| Crystal | Symmetry | System | Functional | Remark | Result | experiment |
|---|---|---|---|---|---|---|
| rock-salt niobium carbide | - | - | vdW-DF-cx | - | mean density of states in a window of roughly ±0.2 eV centred on EF 0.367 states/eV per atom; average vF 8.082 10⁵ m/s | - |
| half-Heusler BiNiY | F-43m, No. 216 | - | GW (G0W0 from PBE) | - | calculated smallest valence-to-conduction band gap at the same k-point 1.051 eV | - |
| cubic perovskite cesium magnesium fluoride | - | - | r2SCAN+D3(BJ) | - | formation enthalpy -3.49 eV/atom | - |
| Cs2TeI6 | Fm-3m | at 1.5 GPa | DFT (r2SCAN) | - | volume 42.3 Å³/atom | - |
| MgSSe2Zn2 | I-4m2, No. 119 | - | DFT-PBE | - | volume 23.4 Å³/atom | - |
| CaMg2N2 (calcium magnesium nitride) | P-3m1, No. 164 | - | DFT (r2SCAN) | - | directionally averaged hole effective mass (harmonic mean) 0.583 m0 | - |
| TaMo | Cmmm | on the lattice of WMo | DFT-PBEsol | - | calculated VBM–CBM gap 0.00 eV | - |
| ZrNi2Si2 | I4/mmm | - | DFT (LDA) | - | volume 13.1 Å³/atom | volume 13.61 Å³/atom (diffraction) |
| CrB-type BaPb | Cmcm, No. 63 | - | DFT-PBEsol | - | θD^el 136.2 K | - |
| C3Ti2Zr | I4/mmm, No. 139 | - | DFT-PBEsol | - | formation enthalpy -0.84 eV/atom | - |
| ZnTe | F-43m | +3% uniaxial strain along [111], other dimensions held | GLLB-SC | - | electron effective mass 0.10 m0 | unstrained ZnTe (F-43m): electron mass 0.12 m_e (weighted average over directions) |
| ordered Mg0.5Hg0.5S | P-4m2, No. 115 | - | PET-OMat-S (machine-learned potential) | without LO-TO splitting | ω_max(Γ) 332 cm-1 | - |
| B2 AgMg | Pm-3m, No. 221 | - | DFT-PBEsol | - | D_calc 6.201 g/cm³; mean distance to the closest neighbouring atom 2.843 Å; unit cell dimension a 3.283 Å; ⟨d⟩ from the Ag site to its 8 NNs 2.843 Å | density 6.013 g/cm³ (beta', single crystal, 350 K), a = 3.287 Å (CsCl type (B2)) |
| LuNi2 Laves phase | Fd-3m | - | DFT (r2SCAN) | - | isotropic Poisson ratio (VRH) 0.318; polycrystalline P-wave velocity 4.438 km/s; polycrystalline shear wave velocity 2.293 km/s; θD^el 314.9 K | LuNi2 (F-43m): Debye temperature 278 K (polycrystal, calorimetric, Cp/T against T² below 4 K) |
| GaN (gallium nitride) | - | under 12 GPa pressure | DFT-PBEsol | - | unit cell dimension a 3.122 Å; lattice constant c 5.089 Å; D_calc 6.474 g/cm³; mean distance to the closest neighbouring atom 1.909 Å; shortest Ga–neighbor distance in the first coordination shell 1.909 Å; distance from gallium to the furthest atom in its first coordination sphere 1.915 Å | GaN (wurtzite, P63mc) at ambient pressure: density 6.15 g/cm³; GaN (α, P63mc) at ambient pressure: a = 3.189, c = 5.184 Å |
| Al2AsGaP2 | P3m1, No. 156 | (0001)-plane biaxial strain: +3% | DFT-PBEsol | - | out-of-plane strain normal to (0001) -1.471 % | - |
| BiNiSe | P2_13, No. 198 | - | PET-OMAD-S (machine-learned potential) | - | volume 19.4 Å³/atom | - |
| MoRuTi2 | P4/mmm, No. 123 | - | PET-OMAD-S (machine-learned potential) | - | GH 55.98 GPa; Young's modulus (Voigt–Reuss–Hill average) 152.5 GPa; elastic tensor component C11 291.9 GPa; elastic tensor component C12 140.8 GPa; elastic tensor component C13 123.9 GPa; elastic tensor component C33 300.2 GPa | - |
| Zr2N2S | P-3m1 | at 2 GPa | DFT-PBEsol | without LO-TO splitting | ω_max(Γ) 602 cm-1 | - |
| CSTi2 MAX phase | - | (0001)-plane biaxial strain: +2% | DFT-PBEsol | - | electron-phonon resistivity at 300 K 17.7 μΩ cm | unstrained CSTi2 (211 MAX phase, P63/mmc): resistivity 52 μΩ cm (300 K) |
| 3R-copper aluminum oxide | - | under 2 GPa pressure | PET-OMAD-S (machine-learned potential) | - | elastic tensor component C44 32.18 GPa; isotropic Poisson ratio (VRH) 0.320; polycrystalline P-wave velocity 7.498 km/s; polycrystalline shear wave velocity 3.858 km/s; θD^el 600.8 K | - |
| Nb3V | Fm-3m | - | DFT-PBEsol | - | D_calc 8.343 g/cm³; mean distance to the closest neighbouring atom 2.772 Å; unit cell dimension a 6.403 Å; average distance d_avg from V to the 8 nearest atoms 2.772 Å; average distance d_avg from Nb to the 8 nearest atoms 2.772 Å | - |
| MoH2 | I4/mmm | on the lattice of TiH2 | DFT (r2SCAN) | - | electron-phonon resistivity at 300 K 27.4 μΩ cm | - |
| vacancy-ordered double perovskite cesium hexachloroplumbate(IV) | - | - | HSE06@PBE | - | calculated smallest valence-to-conduction band gap at the same k-point 2.570 eV | - |